First-principles data

## Mn7 Ni1 (Pmmm), (001) in-plane biaxial strain of +1.5%
PBEsol results
remark: doubtful
volume: 11 Å3/atom

## Mo1 Rh4 Ti5 (P4/mmm)
PBEsol results
formation energy from the elements: -0.7 eV/atom

## Al5Ga2P6As (R3m), at 1 GPa
r2SCAN results
directionally averaged hole effective mass (harmonic mean): 0.400 mₑ

## SmTi2AlN (P4/mmm)
PBEsol results
net spin moment: 1.2 μ_B/atom

## Pd3 Si4 Y2 Zn1 (P-4m2), (001) in-plane biaxial strain of +2%
r2SCAN results
(001) out-of-plane strain: -2.337 %

## Al4 As3 In1 N2 (R3m)
PBEsol results
formation energy from the elements: -0.3 eV/atom

## Cr1 Mn1 O6 Sn1 (P312)
MACE-MPA-0 (machine-learned potential) results
volume: 11 Å3/atom

## CH8N4O4Te (P-1)
vdW-DF2 results
CBM effective mass: 1.00 mₑ

## Sc2SbSe (Pmmn)
LDA results
density of states N(E) averaged over approximately E_F ± 0.2 eV: 0.503 states/eV per atom

## Zr2Ta2Ge3 (C2/m)
SCAN results
remark: doubtful: it includes the strain energy of another functional's geometry
formation energy from the elements: -0.5 eV/atom

## sulfur (Cmcm)
PET-OMAD-S+D3(BJ) (machine-learned potential) results
volume: 21 Å3/atom
experiment: S (Fddd): volume = 25.78 Å³/atom (diffraction)

## barium hexafluorozirconate (Fm-3m), (110) in-plane biaxial strain of -0.75%
HSE06+BSE results
electron–hole binding energy of the lowest direct excitonic state: 3.844 eV
energy of the lowest optically active exciton: 6.322 eV
energy at which optical absorption first reaches 10 per micrometre: 6.718 eV
reflectance at 589 nm: 3.369 %
n at 589 nm: 1.450

## Mg8SeTe7 (Fmm2)
HSE06 results
maximum distance from Se to its first-shell neighbors: 2.614 Å

## Ca1 Ga1 S1 Sb1 (R3m)
r2SCAN results
remark: doubtful
directionally averaged hole effective mass (harmonic mean): 0.174 mₑ

## sodium sulfite (P2_1/c)
HSE06 results
theoretical VBM–CBM gap: 6.6 eV

## Co1 Fe6 Ni1 Pt2 (P4mm), pressure: 5 GPa
PBEsol results
net spin moment: 1.9 μ_B/atom

## Cr1 Fe1 Ta2 (Fm-3m)
r2SCAN results
lattice parameter along the a axis: 6.109 Å
mass per unit volume: 13.68 g/cm3
nearest-neighbor distance averaged over all atoms: 2.645 Å

## Fe1 Pd7 (Fm-3m)
r2SCAN results
bulk elastic modulus: 185 GPa

## Pb4Sn3Se2Te5 (R3m), -0.75% biaxial strain in the (0001) plane
PET-OMat-S (machine-learned potential) results
volume: 33 Å3/atom

## VTi2Si2C5 (P3m1)
AM05 results
net spin moment: 0.0 μ_B/atom

## Cu9 Ga1 Sc2 (P4/mmm)
PBEsol results
density of states N(E) averaged over approximately E_F ± 0.4 eV: 0.547 states/eV per atom
Voigt–Reuss–Hill shear modulus: 43.91 GPa
E_Hill: 118.2 GPa
single-crystal elastic constant C11: 185.5 GPa
single-crystal elastic constant C12: 77.75 GPa
single-crystal elastic constant C13: 119.3 GPa

## Al1 Ir6 Ti5 (Immm)
HSE06 results
density of states N(E) averaged over approximately E_F ± 0.4 eV: 0.374 states/eV per atom

## rutile tin dioxide
r2SCAN results
CBM effective mass: 0.22 mₑ
experiment: electron mass = 0.3 m_e (density-of-states)

## Mo5 Nb1 Ti2 (P4/mmm)
r2SCAN results
density of states N(E) averaged over approximately E_F ± 0.4 eV: 0.964 states/eV per atom
E − E(I4/mmm ordering): -2.356 meV/atom